PdS2, 2D form by PBEsol -> electron effective mass 0.85 m_e
trigonal ordered HgS0.5Se0.5 (#156), +2% uniaxial deformation along [0001], cell otherwise fixed by r2SCAN -> theoretical band gap 0.0 eV
Sn2S3Se (P3m1) by GW (G0W0 from LDA) -> theoretical smallest direct gap 1.513 eV
cubic ZrO2 by r2SCAN -> electron effective mass 0.85 m_e
monoclinic ordered Ba0.5Sr0.5BiSb (#8) by PBE -> formation energy -0.6 eV/atom
MgNiTi2O6 (R3), at 2.5 GPa by vdW-DF-C09 -> magnetic moment 0.2 μB/atom
monoclinic ordered Hg0.25Zn0.75S0.75Te0.25 (#8), +1.5% uniaxial deformation along [001], cell otherwise fixed by Stillinger-Weber (force field) -> energy relative to the unstrained cell 1.936 meV/atom, uniaxial stress, positive in tension 1.781 GPa
LiICl2 (R-3m), at 4.5 GPa by GW (G0W0 from LDA) -> theoretical smallest direct gap 3.559 eV
Rb4Ca3CdCl12 (Im-3m), +1.5% uniaxial strain along [001], other dimensions held by HSE06@PBE -> theoretical smallest direct gap 6.124 eV
kesterite SnNiCu2S4, -0.75% biaxial strain parallel to (001) by SevenNet-l3i5 (machine-learned potential) -> volume 19 Å³/atom
monoclinic SnZrTe4 (#10), +3% uniaxial deformation along [001], cell otherwise fixed by LDA -> density of states within about 0.2 eV of the Fermi level 0.487 states/eV per atom
monoclinic NbTa2TiO8 (#12) by BLYP (remark: doubtful: it includes the strain energy of another functional's geometry) -> formation energy -3.0 eV/atom
monoclinic ordered Sn0.5Ge0.5O2 (#13), -2% biaxial strain parallel to (001) by WC -> energy relative to the unstrained cell 9.417 meV/atom, mean in-plane stress, positive in tension -7.288 GPa
tetragonal CdCa6Sr (#123), -1.6% biaxial strain parallel to (001) by PBEsol -> density of states within about 0.2 eV of the Fermi level 1.137 states/eV per atom, energy relative to the unstrained cell 1.285 meV/atom, mean in-plane stress, positive in tension -0.263 GPa
cubic PbCs2GeI6 (#225), +1% biaxial strain parallel to (001) by HSE06@PBE -> theoretical band gap 1.2 eV
trigonal TaHfC (#156) by PBE -> formation energy -0.6 eV/atom
W3MoO12 (Amm2), -3% uniaxial strain along [100] by HSE06@PBE -> theoretical smallest direct gap 1.970 eV
hexagonal ordered Ge1.5Si1.5N4 (#174) by PBEsol (remark: doubtful) -> hole mass (harmonic mean over directions) 4.517 m_e
tetragonal Fe (#139) by r2SCAN -> volume 11 Å³/atom [measured: Fe (Im-3m): volume = 11.64 Å³/atom (10 K, diffraction)]
Ba3HfZr2O9 (Cmmm) by MACE-MPA-0 (machine-learned potential) -> formation energy -3.4 eV/atom
triclinic ordered MgSn0.25Ge0.25Si0.5N2 (#1), uniaxially strained by +1.5% along [100] by PET-OMAD-S (machine-learned potential) -> energy relative to the unstrained cell 1.660 meV/atom, uniaxial stress, positive in tension 3.107 GPa
hexagonal VTa2N3 (#174), uniaxially strained by -0.8% along [1-100] by PBEsol (remark: doubtful) -> density of states within about 0.2 eV of the Fermi level 0.187 states/eV per atom
tetragonal SiTa (#119) by SevenNet-l3i5 (machine-learned potential) -> volume 17 Å³/atom
orthorhombic CsO3Cl (#62), +3.6% biaxial strain in (001), no Poisson relaxation by r2SCAN -> theoretical smallest direct gap 6.170 eV
orthorhombic ordered Ga0.4Al0.6Sb0.8As0.2 (#44) by PBEsol -> electron effective mass 0.06 m_e
IrWO5 (Amm2), +1.6% biaxial strain in the (001) plane by r2SCAN -> density of states within about 0.2 eV of the Fermi level 0.259 states/eV per atom, largest spin moment on one atom 0.000 μB, energy relative to the unstrained cell 11.74 meV/atom, mean in-plane stress, positive in tension 9.072 GPa
Sn4Ge2Se3Te3 (P3m1), +4.5% shear strain between [0001] and [11-20] by r2SCAN+rVV10 (remark: doubtful: the gap is so narrow that the bands may be crossed or inverted) -> theoretical band gap 0.1 eV
alpha-NaFeO2-type BiKS2 by HSE06@PBE -> theoretical band gap 2.1 eV [measured: band gap = 1.55 eV (powder, diffuse reflectance)]
Hf3N2S3 (P-62m) by PBEsol -> volume 15 Å³/atom
HfGe (Fm-3m) by PBEsol -> density of states within about 0.2 eV of the Fermi level 0.263 states/eV per atom, mean Fermi velocity 4.892 10⁵ m/s
trigonal TaSi5C5Sn (#156) by PET-OMat-S (machine-learned potential) (remark: without LO-TO splitting) -> highest zone-center phonon 914 cm-1
tetragonal Ti2PbSrO6 (#123), pressure: 6 GPa by r2SCAN -> change in volume -2.903 %